{"compound": "triclinic C₁₇H₂₂B₁₀", "space_group": "#2", "system": "at 1 GPa", "method": "rVV10", "unit-cell edge length b [Å]": 11.52, "mass density [g/cm³]": 1.338, "mean nearest-neighbor separation [Å]": 1.170, "minimum first-shell distance around H [Å]": 1.085, "first-shell H bond distance (max.) [Å]": 1.190, "experiment": "C17H22B10 (P-1): a = 6.971, b = 11.76, c = 12.98 Å (single crystal, 293 K, single-crystal X-ray diffraction, on the paper's own axes)"}
{"compound": "C26H8Cl2F14N2O4", "space_group": "P-1", "method": "r²SCAN+D3(BJ)", "remark": "doubtful: two programs disagree under rVV10", "unit-cell edge length b [Å]": 10.86, "c [Å]": 11.32}